Compound; Space group; Functional; Remark; Theoretical Eg [eV]; observed
MgMnV(PO4)2F2; P1; HSE; -; 2.15; -
tetragonal ThSiS; I4/mmm; HSE; -; 0.00; -
EuCuSb; P63/mmc; HSE; -; 0.00; -
orthorhombic lead selenide; Cmcm; GW (G0W0 from r2SCAN); -; 1.47; PbSe (Fm-3m): band gap = 0.27 eV (powder, diffuse reflectance)
orthorhombic manganese disulfide; Pmn21; HSE; -; 0.80; MnS2 (Pa-3): band gap = 2.0 eV (approximate value quoted from Zhou et al.)
triclinic Rb2IF5; P-1; r²SCAN; -; 3.64; -
orthorhombic Sr2CrN3; Cmcm; HSE; -; 0.00; -
trigonal Ce2PoO6; P-3m1; HSE; -; 2.93; -
orthorhombic NaLiMoO4; Cmcm; r²SCAN; -; 4.65; -
monoclinic AgNpI6; C2/m; r2SCAN+rVV10; -; 0.00; -
monoclinic MgAl2Br8; C2/c; HSE; -; 5.21; -
monoclinic ErBiCl6; C2; HSE; 4f levels left out; 5.05; -
rhombohedral BaCaAu4In2; R-3m; r²SCAN; -; 0.00; -
monoclinic CsAlP2Se6S; C2; HSE; -; 2.51; -
triclinic BaY2Si2O7F2; P-1; HSE; -; 6.93; -
orthorhombic Ca2MgCrN4; Pmn21; HSE; -; 2.64; -